{"formula": "BaAg3ZnTa3O12", "sg": "R-3, no. 148", "case": "(10-11) surface plane", "xc": "r²SCAN", "surface energy [J/m2]": 0.9}
{"formula": "Zr3Nb2MnGe3", "sg": "Pmmn, no. 59", "xc": "r²SCAN", "shear modulus [GPa]": 74, "Young's modulus [GPa]": 187}
{"formula": "silver hexafluoroaluminate", "sg": "C2/m, no. 12", "xc": "HSE", "calculated band gap [eV]": 3.2}
{"formula": "Zn2Sb6Te4Se5S2", "sg": "P-3m1, no. 164", "case": "neutral missing zinc atom", "xc": "r²SCAN+rVV10", "change of the net moment by a vacancy [μB]": 0.00}
{"formula": "Ho6ScSe8", "sg": "Fm-3m", "case": "(100) surface", "xc": "r²SCAN", "surface energy [J/m2]": 0.6}
{"formula": "In2TeSe", "sg": "R3m, no. 160", "xc": "r²SCAN+rVV10", "density [g/cm³]": 5.56, "energy above competing phases [meV/atom]": 19, "cohesive energy [eV/atom]": 3.15}
{"formula": "GaZrF7", "sg": "P21, no. 4", "xc": "r²SCAN", "calculated band gap [eV]": 6.7}
{"formula": "LiAg3Ti2O6", "sg": "C2/m, no. 12", "xc": "HSE", "calculated band gap [eV]": 2.7}
{"formula": "ScNi3Cu2", "sg": "P63mc, no. 186", "case": "(10-13) surface plane, spin polarization neglected", "xc": "r²SCAN", "surface energy [J/m2]": 1.9}
{"formula": "Li2ZnGaAlS5", "sg": "C2, no. 5", "xc": "r²SCAN+rVV10", "magnetic moment [μB/atom]": 0.0}
{"formula": "CdZnSe2", "sg": "P-4m2, no. 115", "xc": "r²SCAN+rVV10", "formation energy [eV/atom]": -0.8}
{"formula": "B9C2N9", "sg": "P-6m2, no. 187", "xc": "r²SCAN+rVV10", "density [g/cm³]": 2.33, "energy above competing phases [meV/atom]": 1, "cohesive energy [eV/atom]": 7.03}
{"formula": "MgInO(PO4)", "sg": "P-1, no. 2", "xc": "r²SCAN+rVV10", "formation energy [eV/atom]": -2.5}
{"formula": "Cd2PoSe", "sg": "I-42d, no. 122", "xc": "HSE", "calculated band gap [eV]": 0.6}
{"formula": "MgZn8P2Se6", "sg": "Imm2", "xc": "a fit to the RPA's screening (on r²SCAN's bands)", "inverse range of the screening [Å⁻¹]": 1.22}
{"formula": "PdAu", "sg": "I41/amd, no. 141", "case": "(213) surface plane", "xc": "r²SCAN", "work function [eV]": 5.3}
{"formula": "Zr8O2N3", "sg": "C2/m", "case": "(20-1) surface", "xc": "r²SCAN", "surface energy [J/m2]": 1.9}
{"formula": "Mn2Si", "sg": "P63/mmc, no. 194", "observed": "Mn2Si (phase not stated): density 6.2 g/cm³ (288 K)", "xc": "r²SCAN", "density [g/cm³]": 6.05, "cohesive energy [eV/atom]": 3.97, "states at Fermi level [per eV per atom]": 0.344}
{"formula": "Sc10C5Sb4HF", "sg": "P3m1, no. 156", "xc": "r²SCAN", "volume [Å³/atom]": 17}
{"formula": "Pt2Sc2O7", "sg": "Fd-3m, no. 227", "xc": "HSE", "bulk modulus in HSE06 [GPa]": 233, "shear modulus in HSE06 [GPa]": 125, "Young's modulus in HSE06 [GPa]": 318}
{"formula": "Mn4Fe3CuAs4", "sg": "Pm, no. 6", "xc": "r²SCAN", "volume [Å³/atom]": 15}
{"formula": "Ca2Ge3O8", "sg": "C2/m", "case": "ion: Mn2+", "xc": "a hybrid's calculation of manganese's light (HSE06 ΔSCF on r²SCAN+U's structure, scaled to measurement)", "energy of Mn²⁺'s emission [eV]": 2.09}
{"formula": "Li6MgTe4", "sg": "R-3m, no. 166", "xc": "r²SCAN+rVV10", "electron effective mass [m_e]": 0.61}
{"formula": "In4GeTe3S", "sg": "Pa-3, no. 205", "xc": "r²SCAN+rVV10", "bulk modulus [GPa]": 34}